chalcopyrite As2CdGe, ε_[110] = -3%, uniaxial / AM05 / theoretical band gap 0.00 eV; vs measured: unstrained As2CdGe (I-42d): band gap 0.53 eV
Mn2InAl (P4/mmm), on the lattice of Mn2InGa / SCAN+rVV10 / theoretical band gap 0.00 eV
CsRbNa2ZrTiO6 (Amm2) / PBE0-1/3+SOC / theoretical band gap 6.87 eV
orthorhombic AlAs4In4P (Imm2) / GW (G₀W₀@PBE) / theoretical band gap 0.80 eV
Nb6WAl (Pm-3) / HSE06 / theoretical band gap 0.00 eV
half-Heusler NbIrGe (F-43m) / N12-SX / theoretical band gap 1.37 eV
tetragonal AgAl3Sc4 (I4/mmm) / HSE06 / theoretical band gap 0.00 eV
monoclinic Al3AsTe2 (C2/m) / BEEF-vdW / theoretical band gap 0.00 eV